Calculated properties

Within MACE-MPA-0 (machine-learned potential), cubic TeZn is found to have a volume of 30 Å³/atom. When it is measured, the volume is 28.22 Å³/atom (diffraction).
CuIr [No. 187] (-2.25% uniaxial strain along [1-100]) was studied in PET-MAD-S 1.6 (machine-learned potential), where its volume equals 13 Å³/atom.
Ag3Au3Cu2 [No. 115] (-1.5% biaxial strain in the (001) plane) was studied in PBE, where its volume equals 16 Å³/atom.
cubic perovskite Br3CdCs [No. 221] was studied in LDA, where its volume equals 31 Å³/atom. In the lab, Br3CdCs (Pm-3m) shows a volume of 30.28 Å³/atom (diffraction).
InAlGa2Sb4 [Cm] was studied in PBE, where its volume equals 32 Å³/atom.
Within MACE-MPA-0 (machine-learned potential), Pt6GaAl [P4/mmm] (at 1.5 GPa) is found to have a volume of 15 Å³/atom.
Within rVV10, AsBr2PbSc [No. 187] is found to have a volume of 38 Å³/atom.
Pd3HgCd3Sn [Pm] (-2% biaxial strain in the (100) plane) was studied in SevenNet-l3i5 (machine-learned potential), where its volume equals 19 Å³/atom.
Within PET-OMat-S (machine-learned potential), MgSSnTe [No. 123] (at 4 GPa) is found to have a volume of 25 Å³/atom.
Within PET-OMat-S (machine-learned potential), Al4GaSb5 [No. 8] (-1.2% biaxial strain in the (100) plane) is found to have a volume of 30 Å³/atom.
Within PET-MAD-S 1.6 (machine-learned potential), Br3Rb [No. 139] is found to have a volume of 35 Å³/atom.
cubic F6K2Si (-1.6% uniaxial strain along [001]) was studied in BLYP, where its volume equals 15 Å³/atom. Measurements on unstrained F6K2Si (Fm-3m) find a volume of 14.95 Å³/atom (298 K, diffraction).
Within PBE, SSn2Te [No. 123] is found to have a volume of 29 Å³/atom.
Mg3Cd2O5 [Immm] (+3% biaxial strain in the (001) plane) was studied in MACE-MPA-0+D3(BJ) (machine-learned potential), where its volume equals 11 Å³/atom.
In2GeHfO7 [Cm] was studied in MACE-MPA-0+D3(BJ) (machine-learned potential), where its volume equals 14 Å³/atom.
Ga2NbO8Sb [No. 8] was studied in r2SCAN, where its volume equals 12 Å³/atom.
AuGe2Pd [No. 31] was studied in PET-OMAD-S (machine-learned potential), where its volume equals 17 Å³/atom.
Within r2SCAN, H2HgLi [No. 123] (at 10 GPa) is found to have a volume of 10 Å³/atom.
Al2GaInO6 [No. 146] (at 2 GPa) was studied in BLYP+D3, where its volume equals 10 Å³/atom.
W2Mo3 [C2/m] (+2% uniaxial strain along [001]) was studied in r2SCAN, where its volume equals 16 Å³/atom.
Within PBEsol, CoNi2Si6 [P-3m1] is found to have a volume of 13 Å³/atom.
Within PET-OMat-S (machine-learned potential), WTiO4 [Cmmm] (remark: doubtful: it relaxed to a cell whose proportions differ from the given one's by over 8%) is found to have a volume of 12 Å³/atom.
Y3GaN4 [R-3m] was studied in PBE, where its volume equals 13 Å³/atom.
Within PBEsol, AsCdPTi [No. 160] (+2% biaxial strain in the (0001) plane) is found to have a volume of 24 Å³/atom.